Calculated properties

| Compound | Space group | Case | Theory | Result | observed |
|---|---|---|---|---|---|
| Pd3Sn | #59 | - | GGA-PBE | mean atomic volume 16.8 A^3/atom | Pd3Sn (Pm-3m): volume = 15.71 Å³/atom (diffraction) |
| TiSi3O8 | #12 | under biaxial strain of +0.75% in the (010) plane | rigid-ion Morse (force field) | E(ε) − E(0) 1.175 meV/atom; average in-plane stress (tensile positive) 2.799 GPa | - |
| Na2YAuCl6 | #225 | pressure: 2 GPa | GLLB-SC | calculated energy gap 3.90 eV | - |
| tetradymite-type Sb2SeTe2 | - | uniaxially strained by +1.5% along [11-20] | PBE+D3(BJ) | mean atomic volume 29.8 A^3/atom | unstrained Sb2SeTe2 (R-3m): volume = 30.32 Å³/atom (302 K, diffraction) |
| CdI2-type hafnium(IV) selenide | - | under biaxial strain of +1.5% in the (0001) plane | rev-vdW-DF2 | lowest optical-branch frequency at the BZ center (negative for an imaginary mode) 93.39 cm^-1 | - |
| Mg3PdCo8 | #115 | - | GGA-PBEsol | density 7.187 g cm⁻³; average nearest-neighbour interatomic distance 2.491 Å; length of lattice vector a 4.738 Å; cell parameter along the c axis 6.699 Å; average distance from the Co site to its first coordination shell 2.500 Å | - |
| Hf2ZrTiS8 | #121 | - | GGA-PBEsol | calculated direct gap E_g,dir 0.682 eV | - |
| VZrCN | #160 | - | PET-OMAD-S (machine-learned potential) | formation energy -1.10 eV per atom | - |
| Fe2Co2BC | Pm | +3% uniaxial strain along [100], other dimensions held | GGA-PBEsol | average nearest-neighbour interatomic distance 1.903 Å; minimum first-shell distance around C 1.873 Å; distance from C to its farthest first-shell neighbor 1.930 Å | - |
| Y2Ge2Te5 | #156 | ordered, space group P3m1, 36% unlike pairs | r2SCAN+rVV10 | mean density of states in a window of roughly ±0.4 eV centred on E_F 0.195 states/eV per atom | - |
| cubic zinc(II) sulfide | - | under biaxial strain of +2.4% in the (001) plane | GGA-PBE | static dielectric constant ε_0 9.7 | unstrained ZnS (F-43m): static permittivity = 8.9 (300 K, oscillator fit to infrared reflectivity) |
| SnGe2SiO8 | P-1 | +2% biaxial strain in the (001) plane, other dimensions held | GGA-PBEsol | average nearest-neighbour interatomic distance 1.867 Å; minimum first-shell distance around O 1.808 Å; distance from O to its farthest first-shell neighbor 2.096 Å | - |